{"compound": "rhombohedral Ag1 Cu3 Lu1 Mg1", "space_group": "R3m", "method": "r2SCAN+SOC", "energy of formation [eV/atom]": -0.20}
{"compound": "cubic Al1 Ga3 Ge4 Pt4", "space_group": "P4̄3m", "system": "+1% uniaxial deformation along [001]", "method": "r2SCAN", "remark": "without LO-TO splitting", "top optical phonon [cm-1]": 275}
{"compound": "rhombohedral Co4 P4 S1 Se3", "space_group": "R3", "method": "LDA", "hole mass (harmonic mean over directions) [m_e]": 0.458}
{"compound": "α-BeO", "system": "applied [11̄00]–[112̄0] shear of +6.75%", "method": "r2SCAN+D3(BJ)-ATM", "energy relative to the unstrained cell [meV/atom]": 16.41, "shear stress [GPa]": 11.43}
{"compound": "triclinic Mg3 S4 Te1 Zn2", "space_group": "P1", "method": "B3LYP", "remark": "doubtful: it includes the strain energy of another functional's geometry", "energy of mixing from Zn5S4Te and Mg5S4Te in the I-4 structure [meV/atom]": 16.26}
{"compound": "YHBr2", "space_group": "P63/mmc", "system": "-2.4% biaxial strain in the (0001) plane", "method": "PET-MAD-S 1.6+D3(BJ) (machine-learned potential)", "energy relative to the unstrained cell [meV/atom]": 10.82, "mean in-plane stress, positive in tension [GPa]": -3.393}
{"compound": "tetragonal Br2 Cl4 Mn1 Rb2", "space_group": "I4/mmm", "method": "MN15-L", "largest spin moment on one atom [μB]": 3.781}
{"compound": "trigonal ordered Sn₀.₂₅Si₀.₂₅Ge₀.₅", "space_group": "P3m1", "method": "LDA (VWN)", "density of states within about 0.2 eV of the Fermi level [states/eV per atom]": 0.100}
{"compound": "orthorhombic Si1 Ta1", "space_group": "Pnma", "system": "-0.5% uniaxial deformation along [001]", "method": "HSEsol+SOC", "theoretical band gap [eV]": 0.00}
{"compound": "YCdNS", "space_group": "R-3m", "method": "HSE06+D3(BJ)", "theoretical smallest direct gap [eV]": 1.471, "hole mass (harmonic mean over directions) [m_e]": 1.377}
{"compound": "SO2", "space_group": "P212121", "method": "HSE06+D3", "theoretical band gap [eV]": 4.49}
{"compound": "monoclinic Mg1 Se7 Y4", "space_group": "Cm", "method": "vdW-DF-cx", "theoretical smallest direct gap [eV]": 1.123}
{"compound": "rhombohedral Ge1 Pt2 Si1 Ti2", "space_group": "R3m", "system": "-1.5% uniaxial deformation along [0001]", "method": "r2SCAN", "volume [Å³/atom]": 17.1}
{"compound": "orthorhombic B1 Cl2 F1", "space_group": "Cmcm", "method": "r2SCAN+D3(BJ)", "remark": "without LO-TO splitting", "top optical phonon [cm-1]": 1280}
{"compound": "Sn2SiC", "space_group": "P3m1", "system": "+2% uniaxial strain along [0001], other dimensions held", "method": "r2SCAN", "remark": "without LO-TO splitting", "top optical phonon [cm-1]": 523}
{"compound": "tetragonal In1 Sb1", "space_group": "I4/m", "method": "LDA", "remark": "doubtful: it includes the strain energy of another functional's geometry", "energy of formation [eV/atom]": 0.03, "expt.": "In1 Sb1 (F-43m): formation enthalpy -30.5 kJ/mol"}
{"compound": "tetragonal Si5 Sn1", "space_group": "I4̄m2", "system": "+1.2% uniaxial deformation along [110]", "method": "PET-OMAD-S (machine-learned potential)", "energy relative to the unstrained cell [meV/atom]": 0.773, "uniaxial stress, positive in tension [GPa]": 0.939}
{"compound": "monoclinic Cd1 Te3 Zn2", "space_group": "Cc", "system": "(001) biaxial strain, ε = +1.5%", "method": "r2SCAN", "energy relative to the unstrained cell [meV/atom]": 3.949, "mean in-plane stress, positive in tension [GPa]": 1.346}
{"compound": "rhombohedral Al4 In1 P4 Sb1", "space_group": "R3m", "method": "LAK", "theoretical band gap [eV]": 0.90}
{"compound": "rhombohedral Cu1 Ge1 P1 Te1", "space_group": "R3m", "method": "SevenNet-0 (machine-learned potential)", "energy of formation [eV/atom]": -0.06}
{"compound": "monoclinic Br2 O2 S1 Sr4", "space_group": "C2/m", "method": "r2SCAN", "remark": "doubtful", "hole mass (harmonic mean over directions) [m_e]": 1.265}
{"compound": "monoclinic Mg3 S1 Te4 Zn2", "space_group": "Cm", "method": "HSE06", "volume [Å³/atom]": 29.4}
{"compound": "monoclinic S6 W1 Zr2", "space_group": "C2/m", "method": "LDA", "energy of formation [eV/atom]": -1.49}
{"compound": "orthorhombic Cl7 Rb1 Sc2", "space_group": "Cmmm", "system": "(001) biaxial strain, ε = +1.5%", "method": "r2SCAN+D3(BJ)", "remark": "without LO-TO splitting", "top optical phonon [cm-1]": 289}
{"compound": "rhombohedral Al3 As2 In1 P2", "space_group": "R3m", "system": "at 2 gigapascals", "method": "PET-OMat-S+D3(BJ) (machine-learned potential)", "volume [Å³/atom]": 22.2}
{"compound": "zinc-blende MgSe", "space_group": "F-43m", "system": "+1.2% biaxial strain in the (111) plane", "method": "r2SCAN", "volume [Å³/atom]": 26.6}
{"compound": "tetragonal Al1 Bi4 In4 P1", "space_group": "I4̄m2", "method": "LDA", "density of states within about 0.2 eV of the Fermi level [states/eV per atom]": 0.083}
{"compound": "orthorhombic B3 N2 P1", "space_group": "Imm2", "system": "(100) biaxial strain, ε = +1.2%", "method": "MACE-MPA-0 (machine-learned potential)", "remark": "without LO-TO splitting", "top optical phonon [cm-1]": 689}
{"compound": "tetragonal Ni2 Pd1 Pt1", "space_group": "P4/mmm", "method": "EAM (force field)", "volume [Å³/atom]": 12.8}
{"compound": "trigonal Al1 In1 N4 Y2", "space_group": "P3m1", "method": "HSE06", "theoretical band gap [eV]": 2.07}
{"compound": "orthorhombic Hg4 S1 Se2 Te1", "space_group": "Amm2", "method": "r2SCAN", "energy of formation [eV/atom]": -0.21}
{"compound": "cubic Mn3 Pt1", "space_group": "Pm3̄m", "system": "(110) biaxial strain, ε = +3%", "method": "PBEsol+DMFT", "largest lasting moment of a d shell in the paramagnet [μB]": 2.773, "largest instantaneous moment of a d shell [μB]": 3.176}